DFT results

- zincblende InP (F-43m), -2.25% (110) biaxial strain: r2SCAN+D3(BJ) computed band gap 1.04 eV; vs expt.: unstrained InP (F-43m): band gap 1.3 eV (300 K)
- monoclinic PtGe (C2/m), under 2 GPa pressure: PBEsol computed band gap 0.00 eV; vs expt.: PtGe (Pnma) at ambient pressure: band gap 0 eV (a metal, no gap)
- orthorhombic NaTlSSe (I212121): evGW@r2SCAN computed band gap 2.31 eV
- TaZnAl (P4/nmm), on the lattice of TaAuAl: HSE06 computed band gap 0.00 eV